Benchmark for CuGa5Se8 (P-42m)

Electronic dielectric constant
- calculated, r2SCAN meta-GGA: 7.75
- calculated, r2SCAN shifted to the HSE06 gap: 7.23
- lab: 7 (polycrystal, 295 K, Sellmeier fit to ellipsometric refractive index)